Calculated properties

1. Ca2InIrPd [Pmmn], SL with (m, n) = (2, 2): vdW-DF-C09 (remark: doubtful: it includes the strain energy of another functional's geometry) formation energy -0.6 eV per atom
2. AgAuCu4 [Amm2], SL with (m, n) = (1, 1): MACE-MPA-0 (machine-learned potential) formation energy 0.0 eV per atom
3. AgAs2CuS2 [Pmc21], SL with (m, n) = (1, 1): MS2 (remark: doubtful: it includes the strain energy of another functional's geometry) formation energy -0.1 eV per atom
4. N2TaTiVZr [Pma2], SL with (m, n) = (2, 2): PET-OMat-S (machine-learned potential) formation energy -1.2 eV per atom
5. CoIr2Si2 [P-3m1]: r²SCAN+rVV10 formation energy -0.6 eV per atom
6. Ir4SiSnZr2 [Amm2], SL with (m, n) = (1, 1): DFT (r2SCAN) formation energy -0.7 eV per atom
7. BaFSbZn [P4/nmm]: hybrid DFT (HSE06) (remark: doubtful: it includes the strain energy of another functional's geometry) formation energy -2.0 eV per atom
8. Ni3Pd3V2 [Pmmm], SL with (m, n) = (1, 1): DFT (r2SCAN) formation energy -0.2 eV per atom
9. beta-C2CuRb: PBEsol+D3 formation energy 0.5 eV per atom
10. CrP [P63/mmc]: DFT-PBEsol formation energy -0.6 eV per atom [experimental value: CrP (Pnma): formation enthalpy = -106.7 kJ/mol (298 K, relative to red phosphorus)]
11. Fe4GaIn [P-3m1], SL with (m, n) = (1, 1): DFT (LDA) formation energy 0.1 eV per atom
12. Bi2Se3Sn2Te3 [Pm], SL with (m, n) = (1, 1): r²SCAN+rVV10 formation energy -0.3 eV per atom
13. Cu2SSnTe2 [Imm2]: PET-OMat-S (machine-learned potential) formation energy -0.2 eV per atom
14. Ag3Pt [Pm-3m]: TM formation energy 0.0 eV per atom
15. AsPTe4Y6 [P21/m], SL with (m, n) = (2, 2): DFT-PBEsol formation energy -1.5 eV per atom
16. Ag2ZnGeTe4 [I-4]: optPBE-vdW formation energy -0.2 eV per atom
17. B2 GaRh: hybrid DFT (HSE06) (remark: doubtful: it includes the strain energy of another functional's geometry) formation energy -0.9 eV per atom [experimental value: formation enthalpy = -146 kJ/mol (give or take 0.024, by direct synthesis calorimetry)]
18. CsAuSe2 [P4/mbm]: r²SCAN+D4 (remark: doubtful: it includes the strain energy of another functional's geometry) formation energy -0.7 eV per atom
19. Ca4Ge2LaLuN2 [P4/mmm], SL with (m, n) = (2, 2): LAK (remark: doubtful: it includes the strain energy of another functional's geometry) formation energy -1.0 eV per atom
20. Fe3Ir [P63/mmc]: TM (remark: doubtful: it includes the strain energy of another functional's geometry) formation energy 0.1 eV per atom
21. CoFeSi2Y [I-4m2]: hybrid DFT (HSE06) (remark: doubtful: it includes the strain energy of another functional's geometry) formation energy -0.5 eV per atom
22. MnTiW [I4mm]: hybrid DFT (HSE06) formation energy 0.4 eV per atom
23. PtZnO2 [R-3m]: DFT (LDA) (remark: doubtful: it includes the strain energy of another functional's geometry) formation energy -1.2 eV per atom
24. Cr4CoRh [F-43m], 1 + 1 superlattice: PET-OMat-S (machine-learned potential) formation energy 0.1 eV per atom